Simulation summary

crystal & space group & system & functional & remark & result & expt. \\
\hline
iron(III) oxide (Fe2O3) & R-3c, No. 167 & (0001) slab, 4.4 Å slab & HSE06 hybrid DFT & - & magnetic moment 1.20 μB/atom & - \\
MgZn2CdO4 & Pm, No. 6 & - & GGA-PBE & - & average electron effective mass 0.18 m0 & - \\
TiPtSi2(010) slab & Pmc21, No. 26 & 6.6 Å slab & GGA-PBE & - & nearest-neighbor distance averaged over all atoms 2.463 angstrom; film thickness t from the outermost nuclear positions 5.161 angstrom; separation of the closest pair of atoms 2.402 angstrom & - \\
ZrSeTe & P3m1, No. 156 & two-dimensional crystal, 5-layer slab & PBE+D3(BJ) & - & near-Fermi-level density of states (DOS, window half-width ≈ 0.2 eV) 0.253 states/eV per atom & - \\
WRuN(100) slab & P4/nmm, No. 129 & 7.0 Å slab & GGA-PBEsol & - & surface energy 3.05 J/m^2 & - \\
Pb2Be2MgS5 & C2/m & (100) surface, 19.3 Å film & HSE06@PBE & - & calculated lowest direct bandgap 1.825 eV & - \\
ScGaAlN3(110) slab & I4mm, No. 107 & 8.6 Å slab & SCAN & - & E_vac − E_VBM 4.27 eV & - \\
FeNiB2 & Pmn21, No. 31 & - & GGA-PBEsol & doubtful & near-Fermi-level density of states (DOS, window half-width ≈ 0.2 eV) 0.323 states/eV per atom & - \\
ZrSn2Se6 & C2/m, No. 12 & two-dimensional crystal, 2-layer slab & GGA-PBE & - & calculated bandgap energy 0.19 eV & - \\
In4AlP5(100) slab & Imm2, No. 44 & 4.1 Å slab & GGA-PBE & - & nearest-neighbor distance averaged over all atoms 2.436 angstrom; film thickness t from the outermost nuclear positions 2.694 angstrom; separation of the closest pair of atoms 2.310 angstrom & - \\
rucklidgeite (PbBi2Te4) & - & two-dimensional crystal, thickness 1 layer & optB88-vdW & - & electron affinity (EA) 4.58 eV & - \\
Sn3GeC4 & - & two-dimensional crystal & HSE06 hybrid DFT & - & E_vac − E_VBM 5.00 eV & - \\
Ti3Pb(0001) slab & P63/mmc, No. 194 & 4.7 Å slab & r2SCAN meta-GGA & - & electron work function 4.15 eV & - \\
rutile SnO2 & P42/mnm & - & HSE06@PBE & - & calculated bandgap energy 2.83 eV & band gap = 3.7 eV (n-type) \\
Ag4WO4 & I4/mmm & (001) surface, 9.7 Å film & revTPSS & doubtful: it includes the strain energy of another functional's geometry & surface energy 0.29 J/m^2 & - \\
Ti2Mo2C3Si & P63/mmc, No. 194 & hafnium-for-molybdenum substitution, 8.33% Hf doping & GGA-PBE & - & lattice parameter a 3.082 angstrom; length of lattice vector c 22.88 angstrom; mean dopant-site bond length (CN = 6) 2.245 angstrom; relative change in volume per atom 0.732 % & - \\
PtNiSi2 & Pmc21 & - & MACE-MPA-0 (machine-learned potential) & - & volume 13.7 Å3/atom & - \\
orthorhombic NiGe & Pnma & (001) surface, 11.7 Å film & SevenNet-l3i5 (machine-learned potential) & - & surface energy 0.99 J/m^2 & - \\
CdHgSSe & Pmm2 & neutral S-on-Hg antisite, 32-atom cell & HSEsol & doubtful & calculated largest energy gap near the Fermi level 0.920 eV & - \\
Pt4Ag4MgPb3 & Pmm2 & - & MACE-MPA-0 (machine-learned potential) & - & volume 20.3 Å3/atom & - \\
zirconium titanate (ZrTiO4) & I-4m2, No. 119 & (100) slab, 3.9 Å slab & PET-OMat-S (machine-learned potential) & - & surface energy 0.57 J/m^2 & - \\
CuAu-ordered AlGaN2 & - & - & GGA-PBEsol & - & Θ_D (elastic) 725.1 K & - \\
WReCo2P2(100) slab & Pmn21, No. 31 & 7.6 Å slab & GGA-PBEsol & doubtful: it includes the strain energy of another functional's geometry & surface energy 2.80 J/m^2 & - \\
cotunnite-type CaH2 & Pnma & neutral Ca vacancy, 24-atom cell & r2SCAN meta-GGA & - & calculated largest energy gap near the Fermi level 2.849 eV; calculated highest occupied to lowest unoccupied eigenvalue gap 2.849 eV & - \\
HfZrTiN3 & P3m1, No. 156 & bismuth-for-titanium substitution, on 1 of 4 sublattice sites & r2SCAN meta-GGA & - & near-Fermi-level density of states (DOS, window half-width ≈ 0.4 eV) 0.357 states/eV per atom & - \\
HfZrN2 & Pmma, No. 51 & lead-for-hafnium substitution, 12.5% Pb doping & LAK & - & near-Fermi-level density of states (DOS, window half-width ≈ 0.4 eV) 0.235 states/eV per atom & - \\
AlNO4(100) slab & P21, No. 4 & 11.6 Å slab & r2SCAN meta-GGA & - & electron affinity (EA) 5.36 eV & - \\
TiW2(001) slab & Fmmm, No. 69 & 6.7 Å slab & SevenNet-l3i5 (machine-learned potential) & - & surface energy 3.15 J/m^2 & - \\
WSSe & P-3m1, No. 164 & two-dimensional crystal, 2-layer slab & HSE06@PBE & - & calculated bandgap energy 1.58 eV & WSSe (P3m1): optical gap = 1.89 eV (film, 1 layer, 4 K, reflectance contrast and photoluminescence) \\
Cu2NI(100) slab & C2, No. 5 & 9.4 Å slab & PET-OMAD-S (machine-learned potential) & - & surface energy 0.38 J/m^2 & - \\
full-Heusler Ni2MnSn(110) slab & - & 6.3 Å slab & GGA-PBE & - & electron work function 4.31 eV & - \\
layered rock salt sodium indate & - & neutral sodium vacancy, +2.4% biaxial strain in the (0001) plane of the ordered structure, 28-atom supercell, referenced to the pure elements & GGA-PBE & - & defect formation energy 3.95 eV & - \\